At the DFT (PBEsol) level, a (001)-oriented surface of titanium aluminide (TiAl) in C2/m, no. 12 (4.3 Å film) shows a work function Φ of 4.0 eV. According to DFT (PBE), the (111) surface of Mo in Im-3m (9.9 Å film) has a work function Φ of 4.0 eV. As measured, it has a work function of 4.3 eV (single crystal, (111) face, thermionic emission). At the DFT (PBEsol) level, Ge2 Hf1 O8 Zr1 in I-4, no. 82 (remark: doubtful) shows a directional harmonic mean hole mass ⟨1/mh*⟩⁻¹ of 1.374 m₀. According to r2SCAN meta-GGA, ordered GaAs0.5Sb0.5 in Pmc21, no. 26 has a B0 of 61 GPa. At the DFT (PBE) level, Na3 Nb2 O9 Ta1 in P-3m1, no. 164 shows a theoretical density of 5.105 g cm⁻³, an average nearest-neighbor distance ⟨dNN⟩ of 2.150 Å, an a-axis lattice constant of 5.623 Å, a length of lattice vector c of 6.887 Å, an average distance from Ta to its 6 nearest neighbors of 1.990 Å and an average distance from Nb to its 6 nearest neighbors of 1.987 Å. According to DFT (PBEsol), the F4 Pb1 Sr1(11-20) surface in R-3m, no. 166 (6.2 Å film) has a computed min. direct gap of 4.545 eV. At the rigid-ion Morse (force field) level, a (010)-oriented surface of lithium metatitanate (Li2TiO3) in C2/c, no. 15 (4.3 Å film) shows an E_surf of 2.2 J/m^2. According to r²SCAN+rVV10, a freestanding sheet of bismuth telluride (Bi2Te3) in R-3m, no. 166 (2 layers) has an IP of 5.3 eV. Experiment gives Bi2Te3 (R-3m) an ionisation energy of 5.3 eV (photoemission threshold). According to DFT (PBEsol), Ge3 N8 Si2 Sn1 in Pm, no. 6 has a B0 of 183 GPa. According to DFT (PBE), Ge2 Si1 Sn3 in P3m1, no. 156 has an a-axis lattice constant of 4.355 Å and a length of lattice vector c of 10.66 Å. According to TPSS, the (100) surface of SrSnN2 in P4/nmm (8.0 Å film) has a computed min. direct gap of 0.301 eV. At the PET-MAD-S 1.6+D3(BJ) (machine-learned potential) level, a freestanding sheet of Bi5 Sb1 Te9 in Cm, no. 8 (1 layer) shows a cleavage energy Ecl of 0.3 J/m^2. At the DFT (PBEsol) level, In-site Cd (CdIn) (site 2 of 2) in ordered In0.4Ga0.6As in Cm, no. 8 (1 in 6) shows a ΔE_sub of 0.7 eV. At the GLLB-SC level, the (0001) surface of hexagonal diamond Si in P63/mmc (15.8 Å film, hydrogen-capped) shows a computed energy band gap of 1.1 eV. Experiment gives bulk Si (4-layer polytype, P63/mmc) a band gap of 1.2 eV (optical transmission). According to r2SCAN meta-GGA, Cd5 Mg2 O8 Zn1 in Cm, no. 8 has a directional harmonic mean hole mass ⟨1/mh*⟩⁻¹ of 0.677 m₀ and a mixing energy relative to MgZn3O4 and MgCd3O4 in the Cmc21 structure of 6.929 meV/atom. According to DFT (PBEsol), the EuGe2-type calcium disilicide(11-20) surface (9.7 Å film) (remark: doubtful: it includes the strain energy of another functional's geometry) has an E_surf of 0.9 J/m^2. At the PBE+D3(BJ) level, epsilon-indium monoselenide (remark: doubtful: the gap is so narrow that the bands may be inverted) shows a directional harmonic mean hole mass ⟨1/mh*⟩⁻¹ of 0.094 m₀. In experiments on InSe (hexagonal), the hole mass is 0.5 m_e (in the basal plane). According to WC, a neutral O vacancy (VO) (next to 2 Ga) in strontium lanthanum gallate (SrLaGaO4) in I4mm, no. 107 (35-atom cell) (remark: doubtful) has a computed width of the largest electronic gap close to EF of 1.581 eV. At the DFT (PBEsol) level, the As1 Fe1 Sb1(100) surface in Pmn21, no. 31 (6.0 Å film) (remark: doubtful) shows a computed energy band gap of 0.0 eV. At the DFT (PBE) level, a neutral Ga vacancy (VGa) in CuAu-ordered Al0.5Ga0.5As (32-atom cell, from the pure elements) shows a formation energy of 3.6 eV. At the revPBE+D3(BJ) level, a (101)-oriented surface of cupric oxide (CuO) in P42/mmc, no. 131 (5.1 Å film) (remark: doubtful: it includes the strain energy of another functional's geometry) shows an E_surf of 1.1 J/m^2. At the DFT (PBE) level, a freestanding sheet of ordered W0.5Mo0.5O3 in Pm, no. 6 (1 layer) shows an average electron effective mass of 0.52 m₀. According to HSE06 hybrid DFT, a freestanding sheet of bismuth triiodide (BiI3) in P-31m, no. 162 (1 layer) has an electron affinity (EA) of 3.8 eV. At the rev-vdW-DF2 level, P substituting for S in WMoSTe3 in P3m1 (1 in 4) shows a ΔE_sub of 1.2 eV. At the DFT (PBEsol) level, a neutral S vacancy (VS) in a sheet of Nb1 S1 Se1 (36-atom cell) shows a thickness excluding van der Waals radii of 3.288 Å, an average displacement of first-nearest-neighbor atoms away from the defect site of 0.243 Å and a largest host-atom relaxation distance of 0.601 Å. According to PBEsol+D3, the ordered Cd0.5Zn0.5O(11-20) surface in R3m, no. 160 (6.9 Å film) (remark: doubtful: it includes the strain energy of another functional's geometry) has an E_surf of 1.1 J/m^2. At the DFT (PBEsol) level, the C3 Ge2 Si5(100) surface in C2, no. 5 (11.4 Å film) shows an average nearest-neighbor distance ⟨dNN⟩ of 2.013 Å, a vertical distance between the film's topmost and bottommost nuclei of 11.34 Å and a shortest interatomic distance of 1.862 Å. At the DFT (PBEsol) level, the (111) surface of GdTl3 in Pm-3m (5.5 Å film) shows a total magnetic moment per atom of 1.9 Bohr magnetons per atom. According to PW91, the Al1 In2 P3(100) surface in I-4m2, no. 119 (4.1 Å film) has a computed energy band gap of 1.8 eV. At the DFT (PBEsol) level, the Hf3 N6 Ti1 Zr2(100) surface in C2/m, no. 12 (4.7 Å film) shows a work function Φ of 3.4 eV. At the GW (G₀W₀@PBE) level, PI3 in R-3 shows a computed energy band gap of 2.7 eV. At the HSE06@PBE level, vacancy-ordered double perovskite cesium hexachloroplatinate shows a computed energy band gap of 3.4 eV. Experiment gives it an optical gap of 2.16 eV (powder).